Computed values

With PET-OMat-S (machine-learned potential), we obtain for Ag2 O2 Pd1 (space group Immm) a volume of 13.7 Å³/atom. As measured, it has a volume of 13.56 Å³/atom (diffraction). With SevenNet-0 (machine-learned potential), we obtain for hexagonal Tb₂O₃ ((0001) in-plane biaxial strain of -1%) a volume of 13.9 Å³/atom. Measurements on unstrained Tb2O3 (C2/m) find a volume of 14.19 Å³/atom (diffraction). With rigid-ion Morse (force field), we obtain for Ba2 O8 Si3 (space group P2₁) ((001) in-plane biaxial strain of -1.5%) a strain-induced change in total energy of 1.523 meV per atom and an average in-plane stress (tensile positive) of -1.034 GPa. Calculations on Ni1 Pd2 (space group P-3m1) with HSE06 yield a mean density of states in a window of roughly ±0.2 eV centred on EF of 0.308 states/eV per atom, a spin polarization near EF of -31.13 % and a max. atomic spin moment ms of 1.439 μ_B. With HSE06, we obtain for Pd4Ni4Si3Ge (space group I4mm) a volume of 12.7 Å³/atom. With LDA, we obtain for Cl6 Li1 Na1 Pb2 (space group R3) (remark: doubtful: it includes the strain energy of another functional's geometry) a formation energy per atom of -1.55 eV/atom. Calculations on Co2 La6 Pt1 (space group P-31m) with HSE06 yield a theoretical energy band gap of 0.00 eV. Calculations on Li4 Zn3 (space group I4/mmm) with PET-OMAD-S (machine-learned potential) yield a volume of 15.0 Å³/atom. With SCAN, we obtain for Co1 Hf2 V3 (space group R-3m) (remark: doubtful: it includes the strain energy of another functional's geometry) a formation energy per atom of -0.18 eV/atom. Calculations on C1 Ge1 Si2 (space group Cmm2) (+2% strain applied along the [001] axis) with MACE-MPA-0 (machine-learned potential) yield a volume of 15.4 Å³/atom. With rVV10, we obtain for Si4H8N2S2 (space group C2/c) (-3% biaxial strain in the (100) plane, other dimensions held) a directionally averaged hole effective mass (harmonic mean) of 4.699 m0, a strain-induced change in total energy of 2.353 meV per atom and an average in-plane stress (tensile positive) of -1.007 GPa. Calculations on Al3 Cu2 Ni2 (space group I4mm) (+2.4% biaxial (001) strain at constant perpendicular cell length) with r2SCAN+rVV10 yield a mean density of states in a window of roughly ±0.2 eV centred on EF of 0.337 states/eV per atom, a strain-induced change in total energy of 13.61 meV per atom and an average in-plane stress (tensile positive) of 7.249 GPa.